hybrid DFT (HSE06) gives rhombohedral CaCuNbO6Ti (R3) a calculated VBM–CBM gap of 2.41 eV.
As measured, Fe2O3 (R-3c) has a volume of 10.04 Å³/atom (diffraction). r2SCAN+U predicts that Fe2O3 (C2/m) has a mean atomic volume of 10.9 Å³/atom.
r2SCAN+U predicts that monoclinic CuO5Sc3 (C2/c) has a density of 4.36 g/cm3 and a decomposition energy (negative if stable) of 99 meV/atom.
r2SCAN+D4 gives tetragonal BrOTm (P4/nmm) (remark: 4f moments left out) a total magnetic moment per atom of 0.00 μB/atom.
DFT (r2SCAN) gives rhombohedral Ag2Te5 (R-3m) a Fermi velocity (RMS average) of 8.20 10⁵ m/s, an a-axis plasma frequency of 5.67 eV, a b-axis plasma energy ħω_p of 5.67 eV and an ω_p (E ∥ c) of 6.86 eV.
DFT (r2SCAN) predicts that orthorhombic AlB6Cr6Si2 (Cmmm) (spin-orbit: if heavy) has a phonon-limited resistivity at room temperature along the most conductive direction (r2SCAN, with any spin-orbit correction) of 7.73 μΩ cm, a r2SCAN electrical resistivity anisotropy ratio (max/min, including any SOC correction) of 4.99, a ρ_ph(77 K) from Ziman's formula (r2SCAN, with any SOC correction) of 0.74 μΩ cm, a relative increase in electron-phonon resistivity with temperature at room temperature in r²SCAN (spin-orbit correction included, if any) of 0.493 % per K, a τ_Drude (300 K, r2SCAN, SOC-corrected where applicable) of 39.7 fs and an unscreened free-carrier plasma energy (r2SCAN meta-GGA, any SOC correction included) of 2.75 eV.
When CaTiO3 (Pnma) is measured, the volume is 11.17 Å³/atom (diffraction). DFT (r2SCAN) predicts that rhombohedral calcium titanium trioxide (R-3) has a mean atomic volume of 12.1 Å³/atom.
DFT (r2SCAN) gives a (001)-oriented monoclinic O11Sn4W surface (P21/c) a surface energy σ of 0.83 J m⁻².
r2SCAN+rVV10 predicts that tetragonal MgP4Si2Zn (I-4) has a bulk modulus K of 88 GPa.
r2SCAN+DMFT at 600 K with J = 0.25 eV, paramagnetic, with an assumed rate for phonons predicts that rutile CrO2 (P42/mnm) (j: 0.25, double counting: following, bands: r2scan, kelvin: 600) has a paramagnetic ρ_DMFT(600 K) of 279 μΩ cm and a paramagnetic DMFT Seebeck coefficient at 600 K of -9 uV/K.
DFT (PBEsol) predicts that hexagonal N5V4 (P63/mmc) has a bulk modulus K of 342 GPa.
Boltzmann equation in the hybrid HSE06 predicts that tetragonal Ag3CuMg4Sb4 (I-4m2) (temperature: 300) (remark: k-mesh untested) has an orientationally averaged κ_ph at room temperature from the BTE with HSE06 force constants of 0.66 W m-1 K-1, a lowest principal lattice thermal conductivity (LTC) at room temperature from an HSE06 phonon BTE calculation of 0.63 W m-1 K-1 and a ratio of maximum to minimum directional lattice thermal conductivity at room temperature from the Boltzmann transport equation with HSE06 of 1.14.
HSE06, on the structure from r2SCAN+U predicts that orthorhombic B4FeO7 (Cmcm) has an ion-clamped dielectric constant of 3.16.
HSE06+D3 gives TeSe2 (R-3m) a calculated VBM–CBM gap of 0.35 eV.
r2SCAN+rVV10 gives the (011) surface of Ta3C (Immm) a surface energy σ of 3.28 J m⁻².
DFT (r2SCAN) predicts that tetragonal AlGaMgO4 (P4122) has a mean atomic volume of 9.9 Å³/atom.